Computed values

When Ba2YInSe5 (Cmc21) (on the r2SCAN+rVV10 structure) is calculated with LC-ωPBE, the theoretical VBM–CBM gap is 6.62 eV. When it is measured, the band gap is 2.31 eV (powder, diffuse reflectance).

When monoclinic ZrO2 is calculated with SCAN, the rigidity modulus μ of the isotropic aggregate is 92.7 GPa, the aggregate Young's modulus is 239 GPa, the isotropic transverse contraction ratio is 0.288, the C11 is 337 GPa, the C12 is 166 GPa and the C13 is 97.9 GPa. In the lab, it shows a shear modulus of 97 GPa (monoclinic, polycrystal, extrapolated to zero porosity), a Young's modulus of 250 GPa (monoclinic) and a Poisson's ratio of 0.3 (monoclinic, ceramic).

When rock-salt AgBr (Fm-3m) is calculated with DFT-PBEsol, the ΔE_f is -0.27 eV atom⁻¹. In experiments on it, the formation enthalpy is -99.5 kJ/mol (cubic, 293 K).

When Li2Pt3B (P4332) is calculated with DFT-r2SCAN, the mean atomic volume is 13.0 Å^3/atom. When it is measured, the volume is 12.84 Å³/atom (diffraction).

When oldhamite (CaS) is calculated with revTPSS, the mean atomic volume is 23.1 Å^3/atom. Experiment gives it a volume of 23.03 Å³/atom (diffraction).

When FeGe(OH)6 (P1) is calculated with DFT-PBE, the Fe spin moment is 3.42 μ_B.

We ran HSE06+D3 on A15 Cr3Ir and found that its lattice parameter along the a axis is 4.773 Å. As measured, Cr3Ir (Pm-3n) has a = 4.668 Å (A15).

When SbSeI (Pnma) is calculated with DFT-PBE, the ΔE_f is -0.33 eV atom⁻¹. Experimentally, it has a formation enthalpy of -77.31 kJ/mol, or -0.2671 eV/atom (powder, 298 K, electromotive force).

We ran BEEF-vdW, with its ensemble's spread on UAs2 (P4/nmm) and found that its ΔE_f is -0.69 eV atom⁻¹. In experiments on UAs2 (P4/nmm), the formation enthalpy is -252 kJ/mol (298 K).

We ran r2SCAN+rVV10 on Mo2S3 (P21/m) and found that its ΔE_f is -0.84 eV atom⁻¹. In the lab, it shows a formation enthalpy of -410.2 kJ/mol (298 K).

When Ba3NiSb2O9 (P63mc) is calculated with r2SCAN+D3 (remark: in its own antiferromagnetic order), the net spin moment is 0.00 μB/atom.

When ErSi2 (P6/mmm) is calculated with r2SCAN+D4, the mean atomic volume is 18.3 Å^3/atom.